{"formula": "Ti2V2Si3Ge", "sg": "Pmm2", "xc": "GGA-PBEsol", "formation energy [eV per atom]": -0.44}
{"formula": "ZrVP", "sg": "Pnma", "case": "-0.5% biaxial strain in the (100) plane", "xc": "r2SCAN meta-GGA", "longest distance from V to its first shell of neighbours [Å]": 2.599, "strain normal to the (100) plane [%]": 0.374}
{"formula": "intermetallic Ba2Co2In", "sg": "No. 5", "xc": "GGA-PBE", "lattice constant a [Å]": 10.39, "lattice constant b [Å]": 6.445, "lattice constant c [Å]": 8.179, "β of the conventional cell [°]": 102.3}
{"formula": "sodium platinum boride NaPt3B", "sg": "No. 191", "xc": "PW91", "density of states within about 0.2 eV of the Fermi level [states/eV per atom]": 0.307}
{"formula": "N-phase NaNbO3", "xc": "GGA-PBEsol", "volume [Å³ per atom]": 12.1, "experimental value": "volume = 11.93 Å³/atom (84 K, diffraction)"}
{"formula": "indium gallium arsenide In2GaAs3", "sg": "No. 156", "case": "+4.5% equibiaxial strain in (0001), other strain components zero", "xc": "HSE06 hybrid DFT", "theoretical band gap [eV]": 0.25}
{"formula": "TaZr3Si2Ge2", "sg": "Pm", "xc": "GGA-PBE", "formation energy [eV per atom]": -0.70}
{"formula": "lanthanum lutetium oxide LaLuO3", "sg": "No. 156", "xc": "RPBE", "volume [Å³ per atom]": 15.4}
{"formula": "rock-salt ScN", "sg": "Fm-3m", "case": "-1.2% uniaxial strain along [110]", "xc": "SCAN", "energy relative to the unstrained cell [meV/atom]": 2.547, "uniaxial stress, positive in tension [GPa]": -5.658}
{"formula": "indium gallium aluminum oxide In2GaAlO6", "sg": "No. 187", "case": "under biaxial strain of -2.25% in the (0001) plane", "xc": "PBE+D3", "remark": "doubtful", "hole mass (harmonic mean over directions) [m_e]": 2.168}
{"formula": "lanthanum bismuth antimonide La2BiSb3", "sg": "No. 39", "case": "under biaxial strain of -1% in the (001) plane", "xc": "GGA-PBEsol", "longest distance from La to its first shell of neighbours [Å]": 3.485, "strain normal to the (001) plane [%]": 0.545}
{"formula": "MnN2Na4S", "sg": "No. 123", "case": "pressure: 3 GPa", "xc": "GGA-PBEsol", "theoretical band gap [eV]": 0.00}